Computed values

zinc-blende indium phosphide, (110) surface, 12.6-Å-thick slab
functional: DFT (PBEsol)
calculated band-gap energy: 0.96 eV
experiment: bulk InP (zincblende, F-43m): band gap = 1.42 eV

cubic tungsten carbide
functional: RPBE
calculated band-gap energy: 0.00 eV
experiment: band gap = 0 eV (cubic, a metal, no gap)

orthorhombic tridymite (silica) in C2221, (110) surface, 13.1-Å-thick slab
functional: DFT (PBEsol)
calculated band-gap energy: 2.12 eV
experiment: bulk SiO2 (phase not stated): band gap = 9.0 eV (300 K)

Mn2SeTe in P4mm
functional: DFT (LDA)
calculated band-gap energy: 0.00 eV
experiment: Mn2SeTe (alloy, P63mc): band gap = 2.7 eV (film, UV-visible optical transmission)

TiSi, (100) film, about 7 Å thick, with Ta for the outermost Ti
functional: PW91
calculated band-gap energy: 0.00 eV

t-tellurium, (0001) surface, 21.9-Å-thick slab
functional: hybrid DFT (HSE06)
calculated band-gap energy: 0.00 eV
experiment: bulk Te (P3121): band gap = 0.33 eV

InCl, (001) film, about 9 Å thick, with Au for the outermost In
functional: hybrid DFT (HSE06)
calculated band-gap energy: 3.64 eV

SnGeO4 in P-421m
functional: HSE06@PBE
calculated band-gap energy: 2.87 eV

Zn2SSe in P63mc
functional: DFT (PBEsol)
calculated band-gap energy: 1.43 eV

RuIr, (110) film, about 8 Å thick ({100} on the underlying cubic axes), with Ni for the outermost Ir
functional: DFT (PBE)
calculated band-gap energy: 0.00 eV

AsCl5Mg4 in P-62m
functional: hybrid DFT (HSE06)
calculated band-gap energy: 3.61 eV

MoSSe in P63mc, isolated sheet, layer count 3
functional: HSE06@PBE
calculated band-gap energy: 0.74 eV
experiment: MoSSe (Janus 1H monolayer, P3m1): optical gap = 1.75 eV (monolayer, 77 K, photoluminescence)

MnNi2Si, (110) film, about 8 Å thick
functional: vdW-DF-C09
calculated band-gap energy: 0.00 eV

Al3Ga2N6Sc in C2/m, (010) surface, 13.4-Å-thick slab
functional: PBE0
calculated band-gap energy: 2.20 eV

MgSiO3 in C2/m, (100) surface, 12.3 Å film
functional: HSE06@PBE
calculated band-gap energy: 6.48 eV
experiment: bulk MgSiO3 (enstatite, Pbca): band gap = 8.8 eV (300 K, normal-incidence specular reflectance)

AlGa2B3N6 in Cm
functional: GW (G0W0@PBE)
calculated band-gap energy: 4.28 eV